Calculated properties

BaFeCoP2 (space group I-4m2) by MACE-MPA-0 (machine-learned potential) → E_f -0.83 eV atom⁻¹
Ir2AgZn3 (space group Cmmm) by SCAN (remark: doubtful: it includes the strain energy of another functional's geometry) → E_f -0.12 eV atom⁻¹
D019 MoCo3 by MACE-MPA-0 (machine-learned potential) → E_f -0.04 eV atom⁻¹; vs measured: formation enthalpy -21.2 kJ/mol (298 K, solid-electrolyte emf data)
In4AlAs5 (space group Imm2) by r²SCAN+SOC (remark: doubtful: it includes the strain energy of another functional's geometry) → E_f -0.44 eV atom⁻¹
Al2In3P4Sb (space group R3m) by hybrid DFT (HSE06) → E_f -0.37 eV atom⁻¹
Au2Sn (space group P4/nmm) by hybrid DFT (HSE06) (remark: doubtful: it includes the strain energy of another functional's geometry) → E_f -0.06 eV atom⁻¹
SnPt2SSe5 (space group P3m1) by rVV10 → E_f -0.34 eV atom⁻¹
TiAu4 (space group I4/m) by DFT (LDA) → E_f -0.34 eV atom⁻¹